Calculated properties

formula  symmetry  case  functional  remark  result  expt.
FeAl (iron monoaluminide)  Imma  (001)-plane biaxial strain: +3%, cell clamped out of plane  r²SCAN  -  lowest ω_opt(Γ) (< 0 if imaginary) 45.94 cm⁻¹  -
GaBP2  P3m1  (0001) in-plane biaxial strain of +1.5%  HSE12s  -  calculated bandgap energy 0.91 eV  -
wurtzite zinc sulfide  P6_3mc  external pressure of 4 GPa  GGA-PBEsol  -  lowest ω_opt(Γ) (< 0 if imaginary) 64.55 cm⁻¹; average lattice thermal conductivity at room temperature 42.94 W/(m K); κL (⊥ c, 300 K) 43.05 W/(m K); c-axis phonon thermal conductivity κph at room temperature 42.72 W/(m K); isotopically pure lattice thermal conductivity κ_pure at room temperature, averaged over x, y and z 50.45 W/(m K)  ZnS (phase not stated) at ambient pressure: thermal conductivity = 27 W/(m K) (polycrystal, CVD, multispectral grade); ZnS (wurtzite, P63mc) at ambient pressure: thermal conductivity = 27 W/(m K) (in the basal plane); ZnS (zincblende, F-43m) at ambient pressure: thermal conductivity = 0.264 W/(cm K) (273 K)
CuFeSb  P4/nmm  -  GGA-PBEsol  -  cell volume per atom 15.3 Å^3/atom  -
ordered Na2LiP0.5Sb0.5  Amm2  -  r²SCAN  -  electron effective mass m* 0.16 m₀  -
ordered Al0.25In0.75P  P-43m  -  r²SCAN  -  a-axis lattice constant 5.794 Å; density 4.229 g/cc; average distance from each atom to its closest neighbor 2.452 Å; shortest In–X distance (X in the first shell) 2.549 Å; distance from In to its farthest first-shell neighbor 2.549 Å  -
WCoCuAl  P4mm  -  EAM (force field)  doubtful: it relaxed to a cell whose proportions differ from the given one's by over 8%  bulk modulus B0 157 GPa  -
diamond (carbon)  -  +3.38% shear, axes [001] and [110]  HSE  -  calculated minimum direct energy gap 6.455 eV; total energy per atom referenced to zero strain 12.09 meV per atom; shear stress τ 20.56 GPa  unstrained C (Fd-3m): smallest direct gap = 7.3 eV (ultraviolet reflectance with Kramers-Kronig analysis)
SrAgBi  I4_1md  external pressure of 4 GPa  HSE  -  cell volume per atom 29.3 Å^3/atom  SrAgBi (P63/mmc) at ambient pressure: volume = 29.10 Å³/atom (diffraction)
CoPt2Al4  R-3m  -1.2% biaxial strain in the (0001) plane  GGA-PBEsol  -  density of states within about 0.2 eV of the Fermi energy 0.180 states/eV per atom; total energy per atom referenced to zero strain 4.298 meV per atom; mean in-plane stress σ∥ (positive = tensile) -3.972 GPa  -
Ni2AgAl3  P4/mmm  -  PET-OMat-S (machine-learned potential)  -  enthalpy of formation -0.45 eV per atom  -
Dy4Pt4BiSb3  P-43m  -  PBEsol+U+SOC  -  net magnetic moment μ 1.64 μB per atom  -
MAX-phase Ta2GaC  -  -  GGA-PBEsol  -  lowest ω_opt(Γ) (< 0 if imaginary) 63.17 cm⁻¹  -
Ag3AsS4 (silver thioarsenate)  I-42m  -  SevenNet-0 (machine-learned potential)  -  Voigt–Reuss–Hill shear modulus 7.84 GPa; Hill-averaged Young's modulus 22.30 GPa; stiffness matrix element C11 57.28 GPa; stiffness matrix element C12 46.51 GPa; stiffness matrix element C13 43.49 GPa; stiffness matrix element C33 52.56 GPa  -
PbZn4Se2Te3  R3m  -  HSE  -  cell volume per atom 29.7 Å^3/atom  -
Nb2W5  R-3m  (0001) in-plane biaxial strain of +1%  r²SCAN  -  out-of-plane strain normal to (0001) -0.928 %  -
In3Ga3S3Te2Se  P31m  -  r²SCAN  -  calculated bandgap energy 0.69 eV  -
WMoSiGe3  Amm2  -  PET-OMat-S (machine-learned potential)  -  enthalpy of formation -0.10 eV per atom  -
InGa4AlP6  P3m1  -  HISS  -  cell volume per atom 20.9 Å^3/atom  -
ordered Ba1.5Sr0.5Pd2Ag  C2  -  GGA-PBEsol  -  bulk modulus B0 56 GPa  -
K2NiF4-type dicalcium silicate  -  (100)-plane biaxial strain: +3%, cell clamped out of plane  SOGGA  -  total energy per atom referenced to zero strain 20.67 meV per atom; mean in-plane stress σ∥ (positive = tensile) 10.10 GPa  -
In2GaBAs4  Pmm2  -  r2SCAN+D4  -  enthalpy of formation -0.15 eV per atom  -
Ti2Zn  P-62m  at the lattice parameters of Ti2Al  r²SCAN  -  calculated bandgap energy 0.00 eV  -
TaMoZn4  F-43m  on the lattice of ZrMoZn4  HSE12  -  calculated bandgap energy 0.00 eV  -